DFT results

Nd8Ti8O19Se9 (P4/mmm) by r2SCAN => average volume per atom 17.0 Å³/atom
LiBiSe2 (Fd-3m, cubic) by HSE06 => theoretical energy band gap 2.09 eV
Ba2MgP2 (Ibam, orthorhombic) by r2SCAN => magnetic moment per atom 0.00 μ_B/atom
Sb2O3 (Pccn) by HSE06+D3 => average volume per atom 15.8 Å³/atom [lab value: volume 16.50 Å³/atom (diffraction)]